First-principles data

We ran GGA-PBE on cubic Mn3AlC (Pm-3m, #221) (collinear AFM, moments changing sign from one (111) plane to the next) and found that its magnetic moment per atom is 0.0 Bohr magnetons per atom. Experiment gives Mn3AlC (cubic perovskite, Pm-3m) a saturation moment per atom of 0.75 μB.
We ran WC on orthorhombic CoNi3B2 (Fmm2, #42) (ε_[001] = +1%, uniaxial) and found that its magnetic moment per atom is 0.1 Bohr magnetons per atom.
When Mn6RuPtN2 (P4/mmm) (-1.5% biaxial strain in the (001) plane) is calculated with GGA-PBE (remark: doubtful), the magnetic moment per atom is 1.0 Bohr magnetons per atom.
We ran GGA-PBEsol on orthorhombic SrCaTiMnO6 (Pmmm, #47) (under biaxial strain of -0.75% in the (001) plane) and found that its magnetic moment per atom is 0.3 Bohr magnetons per atom.
We ran LDA on rhombohedral Fe3Co2Pd2 (R3m, #160) (ε_[0001] = -2.4%, uniaxial) and found that its magnetic moment per atom is 1.6 Bohr magnetons per atom.
We ran r²SCAN on tetragonal La2LuFeO6 (P4/mmm, #123) (external pressure of 5 GPa) and found that its magnetic moment per atom is 0.3 Bohr magnetons per atom.
When monoclinic Ni2TiO5 (C2/c, #15) is calculated with PBE+U, the magnetic moment per atom is 0.2 Bohr magnetons per atom.
When trigonal CoNiIn (P3m1, #156) (under biaxial strain of +3% in the (0001) plane) is calculated with LDA, the magnetic moment per atom is 0.4 Bohr magnetons per atom.
When CuSeO4 (Cmcm) is calculated with GGA-PBE, the magnetic moment per atom is 0.2 Bohr magnetons per atom.
We ran SCAN on rhombohedral V3MoO6 (R3, #146) (under biaxial strain of +2.4% in the (0001) plane) and found that its magnetic moment per atom is 0.6 Bohr magnetons per atom.
When tetragonal V2CN (P4/mmm, #123) (at the lattice parameters of Ti2CN) is calculated with GGA-PBE, the magnetic moment per atom is 0.0 Bohr magnetons per atom.
When cubic perovskite SrRuO3 (external pressure of 5 GPa) is calculated with GGA-PBEsol, the magnetic moment per atom is 0.3 Bohr magnetons per atom. Experimentally, SrRuO3 (orthorhombic perovskite, Pnma) at ambient pressure has a saturation moment per atom of 0.32 μB (single crystal, magnetization).
When rhombohedral MnInGaO4 (R3m, #160) (at the lattice parameters of CuInGaO4) is calculated with GGA-PBE, the magnetic moment per atom is 0.7 Bohr magnetons per atom.
When tetragonal Mn3Co9O16 (P-4m2, #115) is calculated with r²SCAN, the magnetic moment per atom is 0.1 Bohr magnetons per atom.
We ran r²SCAN on monoclinic Cd3CuO4 (C2/m, #12) and found that its magnetic moment per atom is 0.1 Bohr magnetons per atom.
When Mn3CuV4O12 (R-3) is calculated with r²SCAN, the magnetic moment per atom is 0.9 Bohr magnetons per atom.